Calculated properties

## FeV2Se4 in Cm
r2SCAN + spin-orbit coupling results
Fe orbital moment for magnetization along [0.16 0 1]: 0.067 μB
orbital magnetic moment of iron with spins along the b axis: 0.070 μB

## Ni2Rh5Ir2 in P-1
r2SCAN + spin-orbit coupling results
Ni orbital moment for magnetization along [1 −0.35 0.63]: 0.040 μB
Ir orbital moment for magnetization along [1 −0.35 0.63]: -0.007 μB
Ni orbital moment for magnetization along [−0.42 1 0.42]: 0.023 μB
Ir orbital moment for magnetization along [−0.42 1 0.42]: -0.010 μB

## Ti2CoPd9 in P4/mmm
r2SCAN + spin-orbit coupling results
magnetocrystalline anisotropy K: -0.43 MJ/m³
magnetic anisotropy energy (MAE): -0.47 meV per magnetic atom

## Li3OsCl8 in C222, osmium-189 Mössbauer spectra
r²SCAN results
Os Mössbauer quadrupole coupling constant e²qQ: -7.08 mm/s
main component V_zz of the EFG tensor at Os: -9.94 ×10²¹ V/m²
η_Q(Os): 0.13

## Ca3Ge3Mo2O12 in Ia-3d, at 300 K
r2SCAN+U results
third-order anharmonic force in classically sampled thermal configurations as a percent of the harmonic force: 15
percent of heat-carrying phonon scattering due to four-phonon processes: 4
percentage of κ_lat carried by phonon coherences: 17

## MnRu3 in Pmmn
r2SCAN + spin-orbit coupling results
magnetocrystalline anisotropy K: 0.51 MJ/m³
magnetic anisotropy energy (MAE): 0.17 meV per magnetic atom

## BiFe(AsO4)2 in I-4m2
r2SCAN + spin-orbit coupling results
Fe orbital moment for magnetization along [110]: 0.022 μB
Fe orbital moment for magnetization along [1 −1 0]: 0.022 μB

## Ba3Fe2IrO9 in P63mc
r²SCAN results
spin-wave exchange stiffness D: 459 meV Å²
exchange stiffness: 2.7 pJ/m

## MgZr3Mn2 in P4/mmm
r2SCAN + spin-orbit coupling results
magnetocrystalline anisotropy K: -0.0074 MJ/m³
magnetic anisotropy energy (MAE): -0.0028 meV per magnetic atom

## Zr2TiAuO in P4/mmm
r²SCAN results
main component V_zz of the EFG tensor at Au: -7.94 ×10²¹ V/m²
η_Q(Au): 0.13
unsigned quadrupole coupling constant (QCC) of Au: 105 MHz
highest Au NQR frequency: 52.6 MHz

## La2NiRhSn4 in Amm2
r²SCAN results
bulk-to-shear modulus ratio: 2.65
compressional wave velocity: 4.03 km s⁻¹
transverse wave speed c_T: 2.02 km s⁻¹
average elastic wave velocity v_m: 2.27 km s⁻¹

## Ag2As2O7 in Fd-3m
r²SCAN results
1D u_rms(Ag) at 298 K: 0.073 angstrom
1D u_rms(As) at 298 K: 0.053 angstrom
1D u_rms(O) at 298 K: 0.079 angstrom

## CaGe2 in P63mc, holes
r2SCAN + spin-orbit coupling results
remark: The undoped crystal's own electrons and holes change the coefficient by 10 μV/K or more up to 10²⁰ per cm³ at 300 K, up to 10²⁰ at 600 K and up to 10²⁰ at 900 K, and the second set's often at heavier doping and lower temperature too. Those values, of which some even have their sign reversed, hang on the overlap, and on giving electrons and holes the same relaxation time. r2SCAN can close a real gap. HSE06 gives these bands no gap
600 K Seebeck coefficient when doped to 1e+21 carriers per cubic centimeter: 18 μV/K

## Zr5Sn3 in P63/mcm
MS2 results
E_form: -0.7 eV/atom
lab value: formation enthalpy = -570 kJ/mol

## SrCaZn in I4mm
r²SCAN results
bulk resistivity times mean free path along the axis where the product is largest: 26.3 ×10⁻¹⁶ Ω m²
charge-current spin polarization P_j: 4 %

## DyNiSb in F-43m
revTPSS results
mean atomic volume: 20 Å³ per atom
lab value: volume = 20.92 Å³/atom (diffraction)

## Sr3MgIrO6 in R-3c
r²SCAN results
main component V_zz of the EFG tensor at Ir: -26.4 ×10²¹ V/m²
η_Q(Ir): 0.28
unsigned quadrupole coupling constant (QCC) of Ir: 520 MHz
highest Ir NQR frequency: 263 MHz

## Rb2NaCrI6 in C2/m
r2SCAN+U+rVV10 results
average electron effective mass: 3.20 m_0

## V2B3(010) (Cmcm) on a PbSe(100) (Fm-3m) substrate
r2SCAN+rVV10 with HSE06 band edges results
remark: this method failed a lab check: a barrier's change between two metals on one substrate
n-type Schottky barrier: 0.09 eV
p-type Schottky barrier: 0.06 eV

## Pt2Ge3 in Pnma
r2SCAN + spin-orbit coupling results
remark: The undoped crystal's own electrons and holes change the coefficient by 10 μV/K or more up to 10²¹ per cm³ at 300 K, up to 10²¹ at 600 K and up to 10²¹ at 900 K, and the second set's often at heavier doping and lower temperature too. Those values, of which some even have their sign reversed, hang on the overlap, and on giving electrons and holes the same relaxation time
intrinsic Seebeck coefficient along the a axis at 300 K: 9 μV/K
intrinsic Seebeck coefficient along the a axis at 600 K: 14 μV/K
intrinsic Seebeck coefficient along the a axis at 900 K: 17 μV/K

## BaAuZn in Immm, gold-197 Mössbauer spectra
r²SCAN results
gold quadrupole splitting Δ: 2.80 mm/s
main component V_zz of the EFG tensor at Au: 25.9 ×10²¹ V/m²
η_Q(Au): 0.34

## Ba2MgF6 in I4/mmm, negative charge carriers (e⁻)
HSE06 + spin-orbit coupling results
peak relaxation-time-normalized power factor at 300 K: 3.9 ×10¹⁰ W/(m K² s)
peak relaxation-time-normalized power factor at 600 K: 14 ×10¹⁰ W/(m K² s)
peak relaxation-time-normalized power factor at 900 K: 26 ×10¹⁰ W/(m K² s)

## TmAlB4 in Pbam
r²SCAN results
VLT (10 nm film): 37 %

## Cs2KMnCl6 in I4/mmm
r2SCAN + spin-orbit coupling results
orbital moment μ_L of Mn for spins parallel to the a axis: 0.005 μB

## sulvanite Cu3NbS4 in P-43m, on the r2SCAN structure
G₀W₀@HSE06 results
calculated energy gap: 3.0 eV

## KAuSe2 in P4/mbm, p-type transport
HSE06 + spin-orbit coupling results
300 K Seebeck coefficient when doped to 1e+18 carriers per cubic centimeter: 586 μV/K
300 K Seebeck coefficient when doped to 1e+19 carriers per cubic centimeter: 388 μV/K
300 K Seebeck coefficient when doped to 1e+20 carriers per cubic centimeter: 197 μV/K
300 K Seebeck coefficient when doped to 1e+21 carriers per cubic centimeter: 74 μV/K

## LaFeC2 in Cc
r2SCAN + spin-orbit coupling results
Fe orbital moment for magnetization along [1 0 −0.18]: 0.038 μB

## Zr2Pd5Pt in Pbam
r²SCAN results
main component V_zz of the EFG tensor at Pt: -16.4 ×10²¹ V/m²
η_Q(Pt): 0.15

## BaSr3O4 in Cmmm, interstitial Ba (Ba_i), in the growth that favours it most
r2SCAN with HSE06 band edges results
E_f(q = +2, E_F = E_VBM): -1.90 eV

## 1L-PbI2/1L-MoO3
HSE06 with a spin-orbit shift results
remark: unreliable, as it has next to no gap
calculated bandgap of MoO3: 3.037 eV
calculated bandgap of PbI2: 2.450 eV

## Nb2Mn3Pt in P63/mmc
r²SCAN results
main component V_zz of the EFG tensor at Pt: -6.54 ×10²¹ V/m²
η_Q(Pt): 0.65

## NbRu2Au in P4/mmm, 197Au Mössbauer spectrum
r²SCAN results
gold quadrupole splitting Δ: -0.03 mm/s